Computed values

NiY2SiO6 [R-3]
functional: SCAN
largest atomic spin magnetic moment: 1.674 μB

perovskite strontium ferrate(IV)
functional: M06-SX
largest atomic spin magnetic moment: 3.811 μB
experimental value: ordered moment 2.96 μB (for Fe, at 2 K, by neutron diffraction, on a single crystal)

chromium silicon telluride [R-3, no. 148], +2.4% [1-100] uniaxial strain, lateral dimensions fixed
functional: HSE06+D3(BJ)
largest atomic spin magnetic moment: 3.384 μB
experimental value: unstrained CrSiTe3 (layered rhombohedral, R-3): ordered moment 2.86 μB (single crystal, for Cr, 2 K, dc magnetization)

YFeB2O6 [R-3, no. 148]
functional: LDA
remark: not the ground state
largest atomic spin magnetic moment: 4.195 μB

Cu2NiSiSe4 [Fmm2]
functional: HSE
largest atomic spin magnetic moment: 1.425 μB

NbCoPb [F-43m, no. 216], in the unit cell of NbIrPb
functional: HSE
largest atomic spin magnetic moment: 1.470 μB

FePb3SeTe3 [R3m, no. 160]
functional: r²SCAN
remark: not the ground state
largest atomic spin magnetic moment: 3.511 μB

NaMoTl2F6 [Fm-3m], -1% biaxial strain in the (111) plane
functional: EV93
largest atomic spin magnetic moment: 2.605 μB